Simulation summary

Rh-Ni-Cu compound Rh4NiCu5 (P3m1), -0.5% biaxial strain in the (0001) plane by GGA-PBEsol -> strain along the (0001) plane normal 0.369 %
InSb (Cmcm), at 4 GPa by r²SCAN+D4 -> reflectance at 589 nm 71.74 %, real refractive index (589 nm) 3.904, Im(ñ) at 589 nm 5.587, real refractive index (193 nm) 0.715, Im(ñ) at 193 nm 2.253 [experiment: InSb (F-43m) at ambient pressure: refractive index 4.03 (at 2070 nm, 300 K, reflectance)]
C30H36Br2N2O4 (P-1), at 1.5 GPa by r²SCAN+D4 -> calculated direct band gap 1.898 eV
CaV2O4 (calcium vanadium oxide) (Fd-3m) by r²SCAN+SOC -> largest local magnetic moment (spin contribution) 1.858 μ_B, largest single-atom μ_orb (magnitude) 0.046 μ_B [experiment: CaV2O4 (monoclinic distorted CaFe2O4-type, P21/c): ordered moment 1.01 μB (single crystal, for V, 6 K, single-crystal neutron diffraction)]
VTl2F4 (vanadium thallium fluoride) (I4/mmm), -1% biaxial strain in the (110) plane by GGA-PBEsol -> calculated E_gap 0.0 eV
Ag2Sn3PbAs6 (silver tin lead arsenide) (P1) by LDA (remark: doubtful: it includes the strain energy of another functional's geometry) -> E_f 0.1 eV per atom
TiNb2Si3Ge3 (C2) by AM05 (remark: doubtful: it includes the strain energy of another functional's geometry) -> E_f -0.6 eV per atom
Ru-Sn compound RuSn2 (I4/mcm) by PET-MAD-S 1.6 (machine-learned potential) -> K0 111 GPa
CaF2 (calcium fluoride) (P63/mmc), at 12 GPa by r²SCAN -> mean atomic volume 11 Å^3/atom [experiment: CaF2 (Fm-3m) at ambient pressure: volume 13.58 Å³/atom (diffraction)]
V3WTi2C6 (vanadium tungsten titanium carbide) (P-3m1) by GGA-PBEsol -> mean atomic volume 9 Å^3/atom
Ca-Hg-Pb compound Ca4HgPb2 (R-3m) by r²SCAN -> mean atomic volume 32 Å^3/atom
NaNbO3 (sodium niobium oxide) (Pm-3m), at 4 GPa by HSE (remark: doubtful) -> electron effective mass m* 0.40 m_e
Ru-Cu compound RuCu2 (Cmcm) by MACE-MPA-0 (machine-learned potential) -> E_f 0.2 eV per atom
SnBiSe3 (tin bismuth selenide) (R-3), +1.6% biaxial strain in the (0001) plane by PET-OMat-S+D3(BJ) (machine-learned potential) -> strain energy 3.440 meV/atom, average in-plane stress (tensile positive) 1.133 GPa
CsMg2Ca2As3 (cesium magnesium calcium arsenide) (Pmmm) by TASK -> harmonic mean of the directional hole effective masses 1.054 m_e
FeCu3Ni3 (I4mm) by r²SCAN -> magnetic moment per atom 0.6 Bohr magnetons per atom